C12H14CuN4O5 (C2): theory against experiment

### Volume
| source | value | notes |
|---|---|---|
| r2SCAN+rVV10 | 9.12 Å³/atom | calculated |
| experiment | 9.43 Å³/atom | 293 K, diffraction |